## MgNiO2 in P4/mmm
HSE12s results
volume: 9 Å3/atom

## ZrPdNiSi2 in I-4m2
DFT (r2SCAN) results
formation enthalpy: -0.8 eV atom⁻¹

## SiSn in Pmma
WC results
volume: 27 Å3/atom

## LiAgGa2Se4 in I-4
HISS results
conduction-band effective mass: 0.19 m_0

## Hf2Sn2O in P4/mmm
DFT (r2SCAN) results
remark: doubtful; without LO-TO splitting
ω_max(Γ): 482 cm^-1

## zinc-blende MgO, constrained to the ZnO lattice
hybrid DFT (HSE06) results
computed direct band gap: 5.321 eV
observed: unstrained MgO (rock-salt, Fm-3m): band gap 7.8 eV (approximate)

## Ga2AlN2Sb in Cm
hybrid DFT (HSE06) results
volume: 15 Å3/atom

## SrZrSi2O7 in Cmcm
DFT-PBEsol results
lowest optical phonon frequency at Γ (imaginary shown as negative): 62.61 cm^-1
average high-frequency dielectric constant: 3.252
static refractive index n(0) averaged over directions: 1.803

## HfZrSnC in P-3m1
hybrid DFT (HSE06) results
computed electronic band gap: 0.0 eV

## Ga3AlAs4 in R3m, on the lattice of Ga3AlP4
PBE0 results
computed direct band gap: 2.926 eV
observed: Ga0.75Al0.25As (alloy, F-43m): band gap 1.81 eV (film, 300 K, direct, reflectivity)

## Be2Si2P3Sb in C2
hybrid DFT (HSE06) results
transverse elastic wave velocity in the polycrystal: 4.525 km s⁻¹
θ_D^el: 564.7 K

## Ni2CuAl in Fm-3m
MS-B86bl results
formation enthalpy: -0.4 eV atom⁻¹
observed: Ni2CuAl (alloy, Pm-3m): formation enthalpy -155.6 kJ/mol, or -0.4032 eV/atom (high-temperature direct reaction calorimetry)

## chalcopyrite CdSiP2, +2% isotropic strain within the (100) plane
DFT-PBEsol results
volume: 21 Å3/atom

## ordered Hf0.5Zr0.5C in Pmmn
DFT-PBEsol results
density of states within about 0.2 eV of the Fermi energy: 0.145 states/eV per atom

## V2S5 in P2_1/m, -0.5% isotropic strain within the (001) plane
r2SCAN+D3(BJ) results
remark: without LO-TO splitting
ω_max(Γ): 563 cm^-1

## CaCdCu4O6 in Pmm2
hybrid DFT (HSE06) results
density of states within about 0.4 eV of the Fermi energy: 0.202 states/eV per atom
G_VRH: 33.62 GPa
Young's modulus E in the Hill approximation: 88.55 GPa
highest zone-center phonon frequency of the computed cell: 607.1 cm^-1
alloy formation enthalpy from the Pmmn parent compounds CaCu2O3 and CdCu2O3: 1.422 meV atom⁻¹
Poisson's ratio (Hill): 0.317